[SevenNet-0 (machine-learned potential)] orthorhombic hafnium zirconium oxide HfZrO₄ [Cmmm]: volume = 13.0 Å³ per atom
[r2SCAN+rVV10] GaAlB6N8 [Pmm2], at 1 GPa: volume = 9.7 Å³ per atom
[PBEsol] tetragonal cobalt nitride Co₄N₃ [I4/mmm]: volume = 8.1 Å³ per atom
[PET-OMAD-S (machine-learned potential)] tetragonal intermetallic PdInSn₄ [P4/mmm]: volume = 25.8 Å³ per atom
[CHGNet 0.3.0 (machine-learned potential)] monoclinic sodium gold cobalt oxide Na₂AuCoO₄ [Pm]: volume = 14.6 Å³ per atom
[HSE06] trigonal sodium palladium nickel hydride Na₂PdNiH₆ [P3̄m1]: volume = 10.9 Å³ per atom
[PBEsol] orthorhombic MnAl₆: volume = 15.0 Å³ per atom
[r2SCAN] tetragonal intermetallic Mn₅Fe₂Co₇ [P4/mmm]: volume = 11.5 Å³ per atom
[HSE06] hexagonal yttrium indium gallium nitride Y₄InGaN₂ [P6̄m2]: volume = 20.4 Å³ per atom
[PBEsol] orthorhombic lead cadmium tin telluride PbCdSnTe₃ [Imm2]: volume = 30.5 Å³ per atom
[SevenNet-l3i5 (machine-learned potential)] tetragonal Ca₂FeO₃Cl [P4/nmm], -2% isotropic strain within the (001) plane: volume = 15.4 Å³ per atom [lab value: unstrained Ca2FeO3Cl (P4/nmm): volume 14.44 Å³/atom (diffraction)]
[r2SCAN] monoclinic In₅N₂Sb₃ [Cm]: volume = 25.6 Å³ per atom
[rev-vdW-DF2] triclinic lead tin telluride PbSnTe₂ [P1]: volume = 32.9 Å³ per atom
[PBEsol] rhombohedral cesium tantalum hydride CsTaH₆ [R3̄]: volume = 26.9 Å³ per atom
[r2SCAN] A15 Mo₃Pt: volume = 15.5 Å³ per atom [lab value: volume 15.50 Å³/atom (diffraction)]
[MACE-MPA-0 (machine-learned potential)] TiRhCu2 [I4/mmm], +3% uniaxial strain along [100]: volume = 13.5 Å³ per atom
[SevenNet-l3i5 (machine-learned potential)] trigonal vanadium nitride V₆N [P3̄1m]: volume = 12.6 Å³ per atom
[PBEsol] tetragonal intermetallic MgTaAu₆ [P4/mmm], -2.4% isotropic strain within the (100) plane: volume = 17.1 Å³ per atom
[MACE-MPA-0+D3(BJ) (machine-learned potential)] monoclinic Mo₃SSe₅ [Cm], -0.75% isotropic strain within the (001) plane: volume = 19.5 Å³ per atom
[PET-OMat-S (machine-learned potential)] triclinic iron palladium selenide FePdSe₄ [P1̄]: volume = 18.2 Å³ per atom
[LDA] trigonal yttrium nitride Y₂N₃ [P3̄m1]: volume = 13.6 Å³ per atom
[r2SCAN+rVV10] SrB2F8 [P-3m1]: volume = 12.3 Å³ per atom [lab value: SrB2F8 (Pbca): volume 14.03 Å³/atom (296 K, diffraction)]
[MACE-MPA-0 (machine-learned potential)] rhombohedral CsSe₃Cl [R3m] (remark: doubtful: it relaxed to a cell whose proportions differ from the given one's by over 8%): volume = 44.9 Å³ per atom
[r2SCAN] rhombohedral HgZn₄Se₂Te₃ [R3m]: volume = 27.5 Å³ per atom
[r2SCAN] orthorhombic intermetallic Pd₅Ni₄ [Immm], FM: volume = 13.3 Å³ per atom
[PBEsol] monoclinic indium aluminum nitride In₇AlN₈ [Cm], at 8 gigapascals: volume = 14.1 Å³ per atom
[r2SCAN] trigonal mercury zinc antimonide Hg₂ZnSb₂ [P3m1], +1% isotropic strain within the (0001) plane: volume = 26.4 Å³ per atom
[HSE06] Zn3SnHg2S6 [P1]: volume = 23.7 Å³ per atom
[HSE06] monoclinic Cd₃S₂Te [Cm], +4.5% isotropic strain within the (001) plane: volume = 30.1 Å³ per atom
[PBEsol] tetragonal intermetallic YRh₂GaSn [P4/nmm]: volume = 18.9 Å³ per atom
[PBEsol] tetragonal lead germanide PbGe₃ [P4̄m2], -1% isotropic strain within the (110) plane: volume = 26.7 Å³ per atom
[AM05+SOC] B2 TaRu: volume = 15.4 Å³ per atom [lab value: volume 16.19 Å³/atom (diffraction)]